Simulation summary

Compound	Space group	Case	Functional	Remark	Result	observed
alpha-quartz germanium dioxide	P3_221, no. 154	V_Ge^{0}, 27-atom host supercell	LDA	-	mean outward shift of the defect site's first shell of neighbours -0.261 Å; largest shift of a host atom 0.670 Å	-
rhombohedral Na2MgC2O6	R-3, no. 148	Pb_Na, 1 in every 8 substituted	PBE	-	net spin moment of the cell 1 μB; largest spin moment on one atom 0.133 μB	-
WMoTe4	Pmma	sheet, 1 layer	LDA	doubtful: it includes the strain energy of another functional's geometry	formation energy -0.08 eV per atom	-
orthorhombic YSc2AlGa2N6	Pmm2, no. 25	-	SCAN	-	calculated band gap 1.40 eV	-
orthorhombic K4NaCl5	Immm, no. 71	-	HSE06@PBE	-	calculated band gap 6.41 eV	-
tetragonal WMoCuAl5	P4/mmm, no. 123	Mo_Cu^{0}, pure-element reservoirs, 32-atom supercell	SevenNet-l3i5 (machine-learned potential)	-	formation energy 0.51 eV	-
orthorhombic Ti2HfCN2	Imm2, no. 44	-	BLYP	-	density of states within about 0.2 eV of the Fermi level 0.367 states/eV per atom	-
CdZnS2	P3m1	Au substituting for Cd (site 1 of 2), 25% Au	HSEsol	-	calculated widest gap near the Fermi level 0.809 eV; calculated gap between filled and empty levels 0.000 eV	-
hexagonal ThGa2	P6/mmm, no. 191	Y_Th, 1 in every 8 substituted	PBEsol	doubtful	density of states within about 0.4 eV of the Fermi level 0.293 states/eV per atom	-
rhombohedral InGaO3	R32, no. 155	-	SevenNet-l3i5 (machine-learned potential)	-	formation energy -1.65 eV per atom	-
(11-20)-oriented rhombohedral Sn2CGe surface	R3m, no. 160	3.9 Å thick layer	LDA	-	ionization potential 4.72 eV	-
tetragonal LiSbTe2	P-42_1m, no. 113	-	SevenNet-0 (machine-learned potential)	doubtful: it relaxed to a cell whose proportions differ from the given one's by over 8%	elastic constant C44 5.72 GPa; Poisson's ratio (Hill average) 0.345; longitudinal speed of sound in a polycrystal 2.526 km/s; transverse speed of sound in a polycrystal 1.230 km/s; elastic Debye temperature 130.5 K	-
(0001)-oriented epsilon-lutetium sulfide surface	-	9.0 Å thick layer	HSE06@PBE	-	ionization potential 7.81 eV	-
(11-20)-oriented trigonal GaAlNAs surface	P3m1, no. 156	8.8 Å thick layer	PBEsol	-	electron affinity 4.15 eV	-
Ga3PAs2	Imm2	-	HSE03	-	calculated band gap 1.68 eV	-
(11-20)-oriented trigonal GaAl2P3 surface	P3m1, no. 156	3.9 Å thick layer	r2SCAN	-	ionization potential 6.16 eV	-
cubic Li3NbTe4	P-43m, no. 215	-	PBEsol	-	formation energy -0.59 eV per atom	-
Ge2Al2S5	P-3m1	sheet, 2 layers	rev-vdW-DF2	doubtful	density of states within about 0.2 eV of the Fermi level 0.030 states/eV per atom	-
(0001)-oriented hexagonal PrH3O3 surface	P6_3/m, no. 176	3.7 Å thick layer	r2SCAN	doubtful: it includes the strain energy of another functional's geometry	surface energy 0.53 J/m²	-
zinc-blende cadmium telluride	F-43m, no. 216	-	Stillinger-Weber (force field)	-	volume 34.4 Å³ per atom	volume 34.01 Å³/atom (diffraction)
(010)-oriented orthorhombic cobalt tetraboride surface	Pnnm, no. 58	8.0 Å thick layer	SevenNet-0 (machine-learned potential)	-	surface energy 3.35 J/m²	-
BiSb3O4Br4	-	sheet	r2SCAN	doubtful	electron affinity 4.78 eV	-
trigonal WMoS2Se2	P3m1, no. 156	Te_S (next to 3 Mo), 1 in every 8 substituted	r2SCAN	doubtful: it includes the strain energy of another functional's geometry	substitution energy 1.05 eV	-
(10-10)-oriented trigonal diniobium carbide surface	P-3m1, no. 164	5.4 Å thick layer	PBE	-	density of states within about 0.2 eV of the Fermi level 1.036 states/eV per atom	-